First-principles data

tetragonal lanthanum tin telluride La₂SnTe₃ (space group #137) was studied in r2SCAN+rVV10, where its volume per atom equals 31.6 Å^3/atom. monoclinic CoMnPN₃ (space group #4) was studied in HSE06, where its computed smallest direct gap equals 3.09 eV. Within r2SCAN, tetragonal lead copper oxide PbCu₂O₄ (space group #88) is found to have a net magnetization of 0.00 μB/atom. Within r2SCAN, tetragonal bismuth zinc oxide Bi₂ZnO₆ (space group #136) is found to have a net magnetization of 0.00 μB/atom. Within r2SCAN+rVV10, trigonal Ti₄Ta₅C₈F₂ (space group #164) is found to have an E_f of -1.25 eV atom⁻¹. Li2MgTl (space group F-43m) was studied in PBE, where its volume per atom equals 20.1 Å^3/atom. Experimentally, Li2MgTl (Fm-3m) has a volume of 19.68 Å³/atom (diffraction). Ca2MnTeO6 (space group R-3) was studied in r2SCAN+U, where its mass density equals 4.84 g cm⁻³. Within a study of an altermagnet's splitting in HSE06 (with r2SCAN+U's k-mesh correction), monoclinic lithium nickel cobalt fluoride LiNiCoF₅ (space group #15) is found to have a mean AM spin splitting at the HSE06 level of 0.020 eV. Within r2SCAN+rVV10, thortveitite-type cadmium pyrovanadate is found to have a net magnetization of 0.00 μB/atom. Within r2SCAN+U, rhombohedral sodium molybdenum oxide NaMoO₂ (space group #166) is found to have a volume per atom of 11.7 Å^3/atom. Within r2SCAN, LiMnGaAs2 (space group P-4m2) is found to have a volume per atom of 20.2 Å^3/atom. rhombohedral scandium chromite (space group #161) was studied in PBE, where its mass density equals 4.50 g cm⁻³, its decomposition energy ΔEd (compound minus competing phases) equals 45 meV/atom and its cohesive energy (E_coh) equals 6.24 eV atom⁻¹. hexagonal lithium calcium borate (space group #174) was studied in r2SCAN, where its volume per atom equals 11.3 Å^3/atom. Experiment gives LiCaBO3 (Pbca) a volume of 10.30 Å³/atom (diffraction). orthorhombic chromium dibromide (space group #58) was studied in r2SCAN+U+rVV10, where its net magnetization equals 1.33 μB/atom. rhombohedral Cs₄Ge₃Br₁₂ (space group #166) was studied in HSE06, where its computed band gap equals 1.01 eV. Within r2SCAN, tetragonal lithium lanthanum ruthenium oxide LiLa₂RuO₆ (space group #86) is found to have a max. AM spin splitting of 0.09 eV, an average altermagnetic spin splitting of 0.013 eV and an energy of the lowest non-altermagnetic order relative to the lowest altermagnetic order of 0.7 meV per magnetic atom.